Experimentally, MgSiO3 (R-3) has a highest zone-centre phonon of 802 cm⁻¹ (powder, 293 K, Raman spectroscopy).
Task: estimate the PBE result for MgSiO3 (magnesium metasilicate) in C2/m (remark: without LO-TO splitting).
Answer: highest-frequency Γ mode without LO–TO splitting 968 cm⁻¹